Calculated properties

Formula, Symmetry, System, Functional, HSE06+G0W0 band gap [eV], Minimum spin-conserving direct band gap (HSE06+G0W0) [eV], Spin splitting of the conduction band edge (HSE06+G0W0) [eV], VBM exchange splitting ΔEex (G₀W₀/HSE06) [eV], observed
InCrO3, R3c, start: HSE06, G0W0 from HSE06, 3.82, 4.09, 0.08, 1.34, -
CrNbO4, Cmmm, start: HSE06, G0W0 from HSE06, 2.37, 2.40, 0.00, 0.00, "CrNbO4 (alloy, P42/mnm): band gap = 2.39 eV (UV-vis diffuse reflectance)"